DFT results

Au3Pd/Pd/Pt(111), 150 °C
functional: VASP (RPBE)
lowest exchange energy with the second layer: 0.28 eV
CO adsorption energy: -0.926 eV
M-CO stretch of atop CO: 410 cm⁻¹
C-O stretch of atop CO: 2070 cm⁻¹

Sb<sub>2</sub>Te<sub>5</sub>O<sub>16</sub>F<sub>8</sub> [No. 1]
functional: HSE06+D3
net magnetic moment: 0.00 μB per atom

NiAs-type niobium monosulfide
functional: DFT (PBE)
volume: 15.6 Å³ per atom
experimental value: volume = 15.42 Å³/atom (diffraction)

fluorite-type copper dialuminide
functional: DFT (r2SCAN)
shear modulus: 62 GPa
Young's modulus: 156 GPa
experimental value: CuAl2 (I4/mcm): shear modulus = 41.4 GPa (4.2 K, ultrasonic pulse-echo), Young's modulus = 103 GPa

Cs<sub>3</sub>ScICl<sub>5</sub> [No. 15]
functional: hybrid DFT (HSE06)
calculated band gap: 4.49 eV

SmFe2B2 [Fddd, No. 70]
functional: DFT (r2SCAN)
remark: 4f moments left out
largest atomic moment: 1.45 μB
magnetisation: 0.00 T
size of the spin polarisation at Fermi level: 0.0 %
lead of parallel spins over the best other order: -31 meV per magnetic atom

PtPb2 [I4/mcm], compare: mixture
functional: BEEF-vdW
remark: relaxed again to a volume 9% larger than its try's
formation energy in BEEF-vdW: -0.135 eV per atom
spread of the formation energy over BEEF-vdW's ensemble: 0.054 eV per atom
spread of the energy above the mixture of its competing phases: 28 meV per atom
share of the ensemble in which it lies below the mixture of its competing phases: 30 %

HS–Si(O)–CH2–Si(O)–NH2 dimers at +0.5% strain
functional: DFT (PBE)
strain and crowding energy: 1.94 eV per dimer